First-principles data

According to r2SCAN+rVV10, Sr2Ca2Sb2O in I4/mmm, #139 has a volume per atom of 27.4 Å3/atom.

At the r2SCAN level, Cu2BeGeS4 in I-4, #82 shows a volume per atom of 17.1 Å3/atom.

At the r2SCAN+rVV10 level, Hf2CSb in P63/mmc, #194 shows a volume per atom of 17.2 Å3/atom.

According to r2SCAN, Cs3BAsP in Cc, #9 has a volume per atom of 38.5 Å3/atom.

At the HSEsol level, FeF2 in P42/mnm, #136 shows a volume per atom of 11.8 Å3/atom. Measurements on it find a volume of 12.16 Å³/atom (diffraction).

According to r2SCAN, La3SbN2 in Cmcm, #63 has a volume per atom of 27.7 Å3/atom.

At the r2SCAN+rVV10 level, MnTa3Se8 in Imm2, #44 shows a volume per atom of 21.8 Å3/atom.

According to r2SCAN, Ti2Mo4Si5 in Ibam, #72 has a volume per atom of 14.4 Å3/atom.

At the r2SCAN level, MnCo5Al4 in R-3m, #166 shows a volume per atom of 11.4 Å3/atom.

According to r2SCAN, Ni2Pa3B2N3 in I4/mmm has a volume per atom of 12.4 Å3/atom.

According to PBEsol, Li2Cu3 in P-1, #2 has a volume per atom of 13.0 Å3/atom.

At the r2SCAN level, VB3 in C2/m, #12 shows a volume per atom of 7.7 Å3/atom.

At the r2SCAN+rVV10 level, BaAgTeF in P4/nmm, #129 shows a volume per atom of 24.5 Å3/atom.

According to HSE06, Hg2GeSe4 in I-42m, #121 has a volume per atom of 28.9 Å3/atom. Experimentally, Hg2GeSe4 (I-4) has a volume of 25.93 Å³/atom (diffraction).

According to HSE06, Na2InAlTe4 in I-42m, #121 has a volume per atom of 30.4 Å3/atom.

According to r2SCAN, CdAl10O16 in R3m, #160 has a volume per atom of 9.6 Å3/atom.